First-principles data

According to GFN1-xTB (tight binding), Bi2Se3 (bismuth selenide) [No. 71] has a V/N of 24.9 Å^3/atom. In experiments on Bi2Se3 (R-3m), the volume is 28.38 Å³/atom (diffraction).
At the bond-order (force field) level, zinc-blende CdTe [F-43m] (+1% uniaxial strain along [111]) shows a V/N of 34.2 Å^3/atom. When unstrained CdTe (F-43m) is measured, the volume is 34.01 Å³/atom (diffraction).
At the DFT (PBEsol) level, marcasite-type iron diphosphide [No. 58] (+4.5% biaxial strain in the (001) plane) shows a V/N of 13.2 Å^3/atom.
According to PET-OMAD-S+D3(BJ) (machine-learned potential), ordered InP0.8As0.2 [No. 82] (at 2 GPa) has a V/N of 24.5 Å^3/atom.
At the DFT-LDA level, Pb4SSeTe2 [No. 12] (+0.75% uniaxial strain along [100]) shows a V/N of 29.4 Å^3/atom.
According to DFT (PBE), ZrTaC2 [Pmm2] has a V/N of 12.6 Å^3/atom.
According to DFT (PBEsol), W3GeSi5 [No. 8] (+2.4% biaxial strain in the (001) plane) has a V/N of 14.1 Å^3/atom.
According to MACE-MPA-0 (machine-learned potential), TiSiO4 (titanium orthosilicate) [No. 109] (-1.5% biaxial strain in the (100) plane) has a V/N of 9.1 Å^3/atom.
At the DFT (PBEsol) level, Ti2CSi [R-3m] (at 2 GPa) shows a V/N of 12.7 Å^3/atom.
At the DFT (PBEsol) level, MnCrP8 [C2] shows a V/N of 14.6 Å^3/atom.
According to vdW-DF2, L11 NiCu [No. 166] has a V/N of 12.3 Å^3/atom.
At the PET-OMat-S (machine-learned potential) level, T′-La2PdO4 [No. 139] shows a V/N of 15.1 Å^3/atom. In the lab, La2PdO4 (I4/mmm) shows a volume of 14.82 Å³/atom (diffraction).
According to DFT (PBE), Sr4As2O [No. 139] has a V/N of 28.0 Å^3/atom.
At the DFT (PBEsol) level, Os2FeSn [Fm-3m] shows a V/N of 14.8 Å^3/atom.
At the DFT-LDA level, FeCo3 [Cmmm] (+2.4% biaxial strain in the (001) plane) shows a V/N of 10.3 Å^3/atom.
According to rVV10, MoReTe4 [P-6m2] has a V/N of 26.8 Å^3/atom.
At the DFT (PBEsol) level, cubic Laves phase HfV2 shows a V/N of 15.7 Å^3/atom. Experiment gives HfV2 (Fd-3m) a volume of 16.97 Å³/atom (diffraction).
According to WC, LaZn2AlAs [No. 129] has a V/N of 19.9 Å^3/atom.
At the PBE+D3(BJ) level, Mo3VSe8 [Pmm2] shows a V/N of 19.4 Å^3/atom.
According to rVV10, WTa3Se4Te4 [P3m1] (+1% uniaxial strain along [0001]) has a V/N of 25.4 Å^3/atom.
According to PBE+D3, SrO (strontium oxide) [No. 194] (started as wurtzite) has a V/N of 20.5 Å^3/atom. As measured, SrO (Fm-3m) has a volume of 14.99 Å³/atom (diffraction).
At the PBE+U level, CsGd2Ag3Se5 [No. 63] shows a V/N of 27.4 Å^3/atom. As measured, it has a volume of 26.35 Å³/atom (diffraction).
At the DFT (PBE) level, SrPbZr2O6 [Pmm2] (-1.6% biaxial strain in the (010) plane) shows a V/N of 14.4 Å^3/atom.
According to DFT (PBEsol), ordered Ta0.5Nb0.5Si [No. 166] (at 5 GPa) has a V/N of 16.1 Å^3/atom.